Simulation summary

| compound | symmetry | case | experiment | functional | remark | result |
|---|---|---|---|---|---|---|
| TiSnTe4 (titanium tin telluride) | #10 | - | - | LDA (VWN) | - | density of states within about 0.2 eV of the Fermi level 0.552 states/eV per atom |
| rutile-type osmium dioxide | - | - | - | DFT (PBEsol) | - | resistivity times mean free path, ρλ (along c) 15.77 10⁻¹⁶ Ω m² |
| Mo2 Se1 Te3 | #164 | 5% unlike-species pairs, P-3m1 ordering | - | rev-vdW-DF2 | - | volume 24.3 Å³/atom |
| L1₁-ordered PtCu | - | - | a = 2.7, c = 12.9 Å (L1_1 (rhombohedral, ordered)); PtCu (rhombohedral mineral, R-3m): density 15.63 g/cm³ (calculated from X-ray cell) | DFT (PBEsol) | - | density 15.94 g/cm³; mean distance to the nearest neighbour 2.638 Å; lattice constant a 2.704 Å; lattice constant c 12.76 Å; mean distance from the Pt site to its 12 nearest neighbours 2.671 Å |
| FeSi-type ruthenium monosilicide | - | +3% uniaxial deformation along [111] | unstrained RuSi (P213): band gap 0.31 eV (activated resistivity) | HSE06@PBE | doubtful: the step to a band edge, which was taken from another method's bands, may not hold here | calculated smallest direct gap 0.351 eV |
| NiAs-type nickel selenide | - | - | - | DFT (PBEsol) | - | density of states within about 0.4 eV of the Fermi level 0.679 states/eV per atom |
| Cr | Im-3m | - | C44 100 GPa (bcc), Poisson's ratio 0.21 (bcc), longitudinal speed of sound 6608 m/s (293 K), transverse speed of sound 3980 m/s (A2 (bcc), 323 K), Debye temperature 630 K (compiled low-temperature limit) | DFT (r2SCAN) | - | elastic constant C44 98.42 GPa; Poisson's ratio (Hill average) 0.299; longitudinal speed of sound in a polycrystal 7.735 km/s; transverse speed of sound in a polycrystal 4.139 km/s; elastic Debye temperature 614.9 K |
| cobalt blue (CoAl2O4) | - | - | ordered moment 1.9 μB (spinel, for Co, 3 K, neutron powder diffraction) | DFT (LDA) | not the ground state | largest spin moment on one atom 2.492 μB |
| K3Na2Cl5 (potassium sodium chloride) | #71 | -0.5% uniaxial deformation along [010] | - | PET-MAD-S 1.6 (machine-learned potential) | - | volume 27.3 Å³/atom |
| Ge1 S3 Sn4 Te2 | #160 | - | - | hybrid DFT (HSE06) | doubtful: the gap is so narrow that the bands may be crossed or inverted | calculated smallest direct gap 0.275 eV |
| Se1 Te1 W1 | #187 | - | - | GW (G0W0 from PBEsol) | - | calculated band gap 0.97 eV |
| ZrTiSi2 | P21/m | -0.5% biaxial strain in the (100) plane | - | DFT (PBE) | - | lattice constant a 5.196 Å; lattice constant b 3.705 Å; lattice constant c 6.777 Å; density 4.971 g/cm³; mean distance to the nearest neighbour 2.545 Å; shortest distance from Ti to its first shell of neighbours 2.603 Å |
| alpha-lithium aluminate | - | -1% uniaxial deformation along [0001] | - | RPBE | without LO-TO splitting | top optical phonon 696 cm-1 |
| cadmium chloride (CdCl2) | - | two-dimensional crystal | - | DFT (PBEsol) | - | mean in-plane Young's modulus of the sheet 27.31 N/m |
| Ta2NbTiSi4 (tantalum niobium titanium silicide) | #25 | - | - | DFT (r2SCAN) | - | density 8.196 g/cm³; mean distance to the nearest neighbour 2.608 Å; lattice constant a 3.393 Å; lattice constant b 7.752 Å; lattice constant c 4.737 Å; mean distance from the Nb site to its 6 nearest neighbours 2.655 Å |
| Cd5 Se2 Te3 | #119 | under +1.2% shear between [110] and [001] | unstrained CdSe0.4Te0.6 (alloy): band gap 1.32 eV (minimum of gap versus composition) | DFT (PBEsol) | - | calculated band gap 0.43 eV |